Simulation summary

[DFT-PBEsol] BaMnOsO6 [P312], -1.5% biaxial strain in the (0001) plane (remark: doubtful): energy relative to the unstrained cell = 5.500 meV/atom, mean in-plane stress, positive in tension = -3.985 GPa
[DFT-PBEsol] Co3 V1 [No. 194], +1.5% biaxial strain in the (0001) plane: volume = 10.6 Å³/atom; vs experiment: unstrained Co3 V1 (P6/mmm): volume = 11.21 Å³/atom (diffraction)
[v2-sregTM] Ge2 Mn2 Nb1 Zr1 [No. 99]: net moment = 0.71 μB/atom
[MACE-MPA-0 (machine-learned potential)] Co5 Ni1 Pt4 [No. 156]: energy of formation = 0.02 eV/atom
[DFT-r2SCAN] Cl6 Na1 Sb1 Sr1 [No. 149], on the lattice of NaCaSbCl6: elastic Debye temperature = 190.2 K
[RS-DDH] oxammite (C2H10N2O5), +2.4% biaxial strain in the (100) plane, other dimensions held: theoretical smallest direct gap = 7.614 eV
[vdW-DF-C09] Hg4SSe2Te [R3m] (remark: doubtful: it includes the strain energy of another functional's geometry): energy of formation = -0.20 eV/atom
[r²SCAN+D3(BJ)] 3R-niobium disulfide [No. 160]: density of states within about 0.2 eV of the Fermi level = 0.920 states/eV per atom, mean Fermi velocity = 2.197 10⁵ m/s
[DFT-HSE06] Al2 In1 O6 Y1 [No. 8]: theoretical smallest direct gap = 4.417 eV
[DFT-r2SCAN] Al8 Ni3 Rh3 Ru2 [No. 123]: density = 7.375 g/cm³, mean distance to the nearest neighbour = 2.540 Å, lattice constant a = 4.138 Å, lattice constant c = 11.87 Å, mean distance from the Ru site to its 8 nearest neighbours = 2.537 Å
[DFT-HSE06] N2 Ta2 Ti3 Zr3 [No. 69]: theoretical band gap = 0.00 eV
[DFT-r2SCAN] P3 Sr1 [No. 12], at 3 GPa: reflectance at 589 nm = 34.03 %, refractive index at 589 nm = 3.707, extinction coefficient at 589 nm = 0.566, refractive index at 193 nm = 2.076, extinction coefficient at 193 nm = 2.262
[TASK] Rb2PbCd2Se4 [C2/m]: median energy of the optical transitions = 5.814 eV
[DFT-HSE06] As3 Mo1 P1 Re1 [No. 8]: theoretical band gap = 0.00 eV
[DFT-PBEsol] Ga1 Rb1 Te2 [No. 40] (remark: without LO-TO splitting): top optical phonon = 239 cm-1
[DFT-PBEsol] Ag1 Al1 Cu1 Ti1 [No. 216]: energy of formation = -0.18 eV/atom